Computed values

monoclinic CsLiZn12Al2 (space group Cm, monoclinic)
functional: r²SCAN+rVV10
calculated electronic band gap: 0.0 eV

orthorhombic LiAgF4(110) surface (space group Cmc21, orthorhombic)
functional: band alignment in G0W0 (on r²SCAN's bands)
quasiparticle ionisation energy (IE) from G_0W_0: 10.65 eV
depth of the G0W0 quasiparticle conduction band edge below the vacuum level: 5.88 eV

Cu4FeIn3Te8 (space group P-4)
functional: DFT (r2SCAN)
formation energy per atom: -0.3 eV/atom

orthorhombic Sc6Pd6CuAl16 (space group Immm, orthorhombic)
functional: DFT (r2SCAN)
compression modulus: 121 GPa

hexagonal Ta2NbN3 (space group P-62m, hexagonal)
functional: DFT (r2SCAN)
formation energy per atom: -1.4 eV/atom

K3Zn3As2P (space group Cmcm)
functional: hybrid DFT (HSE06)
calculated smallest valence-to-conduction band separation at the same k-point: 1.35 eV
calculated band gap with SOC: 1.28 eV

trigonal Na2PdPtIn (space group P3m1, trigonal)
functional: r²SCAN+rVV10
calculated density: 7.19 g/cm^3
decomposition energy ΔE_d (compound minus competing phases): 71 meV per atom
cohesive energy: 3.41 eV/atom
total density of states (TDOS) at E_F: 0.32 per eV per atom

orthorhombic ZnRe2N4 (space group Imm2, orthorhombic)
functional: hybrid DFT (HSE06)
calculated smallest valence-to-conduction band separation at the same k-point: 2.41 eV
calculated band gap with SOC: 0.60 eV

Sr2CdS3 (space group P-3m1)
functional: r²SCAN+rVV10
hydrogenic donor ionization energy E_D: 23.6 meV
effective donor Bohr radius a_D: 21.0 Å
effective static dielectric constant seen by a point charge: 14.4

B2 NiGa (space group Pm-3m, cubic), compare: structure
functional: DFT (LDA)
volume in the local-density approximation: 11.46 Å³/atom
LDA formation energy: -0.427 eV/atom
experiment: volume 12.09 Å³/atom (diffraction), formation enthalpy -89.81 kJ/mol (powder, 298 K, direct synthesis calorimetry)

K2Hf2SnO7 (space group Pnma)
functional: hybrid DFT (HSE06)
calculated smallest valence-to-conduction band separation at the same k-point: 4.82 eV
calculated band gap with SOC: 4.81 eV

trigonal V2CH2 (space group P-3m1, trigonal)
functional: DFT (r2SCAN)
formation energy per atom: -0.4 eV/atom